Calculations on silicon incorporated on the boron sublattice (site 3 of 4) in ordered Ga0.5Al0.5B2N3 (P3m1, trigonal) (6.25% Si) with AM05 yield a calculated widest band gap in the vicinity of the Fermi level of 1.829 eV and a calculated HOMO-LUMO gap of 0.000 eV.
With HSE06@PBE, we obtain for α-LiGaO2 a calculated band gap of 5.71 eV. When LiGaO2 (Pna21) is measured, the band gap is 5.6 eV (powder, optical band gap).